First-principles data

Within DSH, a substitutional Sb impurity at the S site (next to 3 Cd and 1 Mg) in Mg2Cd3HgS6 (Cm) (substituted fraction x = 1/18) (remark: doubtful) is found to have a theoretical maximum gap around the Fermi energy of 0.932 eV and a theoretical energy gap between occupied and unoccupied states of 0.932 eV.

Within r²SCAN+rVV10, tin disulfide (Fd-3m) is found to have a theoretical maximum gap around the Fermi energy of 1.451 eV and a theoretical energy gap between occupied and unoccupied states of 1.451 eV. As measured, SnS2 (berndtite, P-3m1) has a band gap of 2.1 eV.

A neutral native Sn interstitial in CaSnN2 (I-42d) (32 atoms/cell) was studied in HSE03, where its theoretical maximum gap around the Fermi energy equals 1.061 eV and its theoretical energy gap between occupied and unoccupied states equals 1.061 eV. Measurements on undoped CaSnN2 (R-3m) find a band gap of 2.3 eV (UV-vis diffuse reflectance).

Within DD-r²SCANH, silver dichromate (P-1) is found to have a theoretical maximum gap around the Fermi energy of 2.676 eV and a theoretical energy gap between occupied and unoccupied states of 2.676 eV.